Computed values

compound; symmetry; theory; result; experiment
Fe6Al2N; P4/mmm; DFT (LDA); "average DOS within approximately ±0.2 eV of the Fermi level 0.840 states/eV per atom; degree of spin polarisation around E_F -26.19 %; maximum site-projected spin moment 1.960 μB"; -
L12 MnPt3; -; WC; "average DOS within approximately ±0.2 eV of the Fermi level 0.834 states/eV per atom; mean Fermi speed 3.801 10⁵ m/s; degree of spin polarisation around E_F 29.01 %; maximum site-projected spin moment 3.612 μB"; ordered moment 3.6 μB (Cu3Au type, for Mn, 77 K, neutron diffraction and magnetization)
cobalt metal; Im-3m; DFT-HSE06; "average DOS within approximately ±0.2 eV of the Fermi level 0.562 states/eV per atom; degree of spin polarisation around E_F -61.16 %; maximum site-projected spin moment 2.154 μB"; Co (Im-3m): ordered moment 1.7 μB (film, for Co)
Sc4SnAsTe2; P2/m; DFT-HSE06; average DOS within approximately ±0.2 eV of the Fermi level 0.303 states/eV per atom; -